Computed values

When AuCu4 [I4/m, #87] is calculated with EAM (force field), the bulk modulus is 103 GPa.

We ran DFT-PBEsol on NbSi5Mo2Ru4 [I4/mmm, #139] and found that its density of states within about 0.4 eV of the Fermi level is 0.501 states/eV per atom, its shear modulus (Hill average) is 90.10 GPa, its Young's modulus (Hill average) is 242.2 GPa, its elastic constant C11 is 378.1 GPa, its elastic constant C12 is 198.2 GPa and its elastic constant C13 is 193.8 GPa.

When WGa2 [Cmcm, #63] (in the WAl2 lattice) is calculated with LAK, the density of states within about 0.2 eV of the Fermi level is 0.206 states/eV per atom.

When β-GaS (uniaxially strained by +1.5% along [0001]) is calculated with DD-r2SCANH, the calculated band gap is 2.88 eV. As measured, unstrained GaS (beta polytype, hexagonal, P63/mmc) has a band gap of 2.53 eV (300 K, photomodulated reflectance).

When Y2ZrScP2 [Immm, #71] is calculated with OFR2, the formation energy is -1.11 eV per atom.

We ran r2SCAN+rVV10 on Pb2TeSe6 [C2/m, #12] and found that its volume is 27.7 Å³ per atom.

When MgCdTeS [Pm, #6] (+5.4% shear deformation between [001] and [010]) is calculated with DFT-r2SCAN, the energy relative to the unstrained cell is 3.190 meV/atom and the shear stress is 0.644 GPa.

When K3Ag3Sb2 [R-3m] is calculated with DFT-r2SCAN, the static dielectric constant is 12.5.

When Mg6LaZr [P4/mmm, #123] is calculated with PET-OMat-S (machine-learned potential), the shear modulus (Hill average) is 25.87 GPa, the Young's modulus (Hill average) is 64.24 GPa, the elastic constant C11 is 89.09 GPa, the elastic constant C12 is 6.00 GPa, the elastic constant C13 is 30.81 GPa and the elastic constant C33 is 59.69 GPa.

When CaAl2S4 [I422, #97] (in the SrAl2S4 lattice) is calculated with DFT-HSE06, the calculated smallest direct gap is 4.785 eV. Experiment gives CaAl2S4 (Fddd) an optical gap of 4.83 eV (at 13 K, by optical absorption, on a single crystal).

We ran DFT-PBEsol on SrCa3O8 [P2, #3] and found that its static dielectric constant is 9.2.

We ran DFT-HSE06 on antifluorite Mg2Si (uniaxially strained by +1% along [111]) and found that its calculated smallest direct gap is 2.473 eV, its energy relative to the unstrained cell is 0.743 meV/atom and its uniaxial stress, positive in tension is 1.123 GPa. When unstrained Mg2Si (antifluorite, Fm-3m) is measured, the smallest direct gap is 2.27 eV (E0 transition at k = 0, tentative assignment, electroreflectance).